First-principles data

(111) Cd₃Zr surface in Pm3̄m, 12.5 Å thick layer
functional: SevenNet-0 (machine-learned potential)
γ_surf: 0.81 J/m²

PbCoRuO₆ in P312
functional: CHGNet 0.3.0 (machine-learned potential)
remark: without LO-TO splitting
ω_max(Γ): 465 cm⁻¹

ordered Cd₀.₂Zn₀.₈S₀.₈Se₀.₂ in I4̄m2, P_Se defect, 1 out of 5
functional: r2SCAN
a: 3.887 angstrom
c-axis length: 27.99 angstrom
average nearest-neighbor distance at the 4-coordinate dopant site: 2.302 angstrom
volume change per atom: -0.524 %

AuCrF₆ in R3̄, neutral Fᵢ defect, relative to the pure elements, supercell of 32 atoms
functional: PBEsol
remark: doubtful
E_form: -0.22 eV

ZnCa in P6₃/mmc, Mg_Zn defect (site 2 of 2), 1 out of 16
functional: r2SCAN
remark: doubtful: the k-mesh, or the interpolation on it, may be too coarse
a: 4.376 angstrom
average nearest-neighbor distance at the 3-coordinate dopant site: 2.630 angstrom
volume change per atom: 0.834 %

rutile HfO₂
functional: r2SCAN
average volume per atom: 12.6 Å3/atom
measured: HfO2 (P21/c): volume = 11.53 Å³/atom (diffraction)

ZnIr₄Nb₅ in P4/mmm, substitutional vanadium impurity at the Nb site (site 2 of 3), 1 out of 20
functional: r2SCAN
substitution energy E_sub: 0.26 eV

(100) AlRu₃Sc₂ surface in Cmmm, 4.3 Å thick layer
functional: HSE06
workfunction: 3.72 eV

Sn₅Cu₆Au in Pm
functional: r2SCAN
a: 4.113 angstrom
lattice constant b: 5.034 angstrom
c-axis length: 10.72 angstrom

BiSO in I4/mmm
functional: PBEsol
lowest ω_opt(Γ) (< 0 if imaginary): 59.66 cm⁻¹

Ti₂HfTe₂Se₄ in C2/c
functional: r2SCAN+D3(BJ)
average nearest-neighbor distance around Se (CN = 3): 2.590 angstrom
average nearest-neighbor distance around Te (CN = 3): 2.804 angstrom

AlGa₆Sb₇ in Imm2, Ge_Ga defect (site 2 of 3), 1 out of 12
functional: r2SCAN
a: 4.365 angstrom
lattice constant b: 30.49 angstrom
c-axis length: 6.153 angstrom
average nearest-neighbor distance at the 4-coordinate dopant site: 2.713 angstrom
volume change per atom: 1.158 %

Pt₄RhV₃ in Amm2
functional: r2SCAN
average nearest-neighbor distance around Pt (CN = 12): 2.720 angstrom

(110) Ir₅Ta₄Hf surface in P4/mmm, 4.1 Å thick layer
functional: HSEsol
workfunction: 4.41 eV

Zn₆Au₄Sr in P6̄m2, Cd_Au defect (9-fold site), 8.33% Cd-doped
functional: r2SCAN+SOC
density of states N(E) averaged over approximately E_F ± 0.4 eV: 0.343 states/eV per atom

ordered Hf₀.₅Ti₀.₅Ge₀.₂₅Si₁.₇₅ in C2, Al_Ge defect, 1 out of 4
functional: r2SCAN+D3(BJ)
density of states N(E) averaged over approximately E_F ± 0.4 eV: 0.324 states/eV per atom

CSn3 in Pmmn
functional: r2SCAN
formation energy: 0.62 eV/atom

(100) MgH₂OCl₂ surface in Pnma, 13.2 Å thick layer
functional: TASK
ionization energy: 7.77 eV

ordered TaW₀.₅Mo₀.₅Se₄ in P3m1, I_Se defect (site 1 of 8), 1 out of 24
functional: HISS
density of states N(E) averaged over approximately E_F ± 0.4 eV: 0.271 states/eV per atom

Al₁₀NiMo in R3̄, Li_Ni defect, 1 out of 4
functional: r2SCAN+rVV10
substitution energy E_sub: 0.30 eV

Bi₂AuY in P4/mmm, neutral Va_Au defect, 32-atom simulation cell
functional: r2SCAN
mean radial displacement of the defect's first coordination shell (positive outward): -0.013 angstrom
maximum host-atom displacement: 0.292 angstrom

In3NP2 in Cmc21, (110) surface, 3.8 Å film
functional: MACE-MPA-0 (machine-learned potential)
γ_surf: 0.45 J/m²

Ga3PAsSb in P-4m2, Sn substituting for As, 1 in 4
functional: SevenNet-0 (machine-learned potential)
substitution energy E_sub: 1.02 eV

ScKSe₂ in P3̄m1
functional: HSE06
calculated bandgap: 2.38 eV

(112̄0) Bi₂CuCs₅ surface in R3̄m, 16.1 Å thick layer
functional: r2SCAN
ionization energy: 2.11 eV

InAlO3 in Pnma, (100) surface, 7.9 Å film
functional: PBEsol
calculated direct gap E_g,dir: 1.651 eV

LaRh2Si2 in I4/mmm, (100) surface, 8.2 Å film
functional: N12
density of states N(E) averaged over approximately E_F ± 0.2 eV: 0.507 states/eV per atom

(110) Zn₂Ni₃Ti surface in P4/mmm, 5.8 Å thick layer
functional: r2SCAN
γ_surf: 1.78 J/m²

(110) AlMn₅Nb₄ surface in P4/mmm, 8.6 Å thick layer
functional: BEEF-vdW
density of states N(E) averaged over approximately E_F ± 0.2 eV: 0.904 states/eV per atom
spin polarisation in the vicinity of the Fermi level: -34.31 %
maximum local spin moment: 2.207 μ_B

AlPd₃ in P4/mbm, Ga_Al defect, 1 out of 8
functional: PBEsol
density of states N(E) averaged over approximately E_F ± 0.4 eV: 0.639 states/eV per atom

InGa3P2Sb2 in P-4m2, neutral In-on-Ga antisite (next to 4 Sb), 32-atom cell, from the pure elements
functional: r2SCAN
E_form: 0.33 eV

UBN in Cmcm
functional: HSE06
remark: doubtful: it includes the strain energy of another functional's geometry
formation energy: -1.09 eV/atom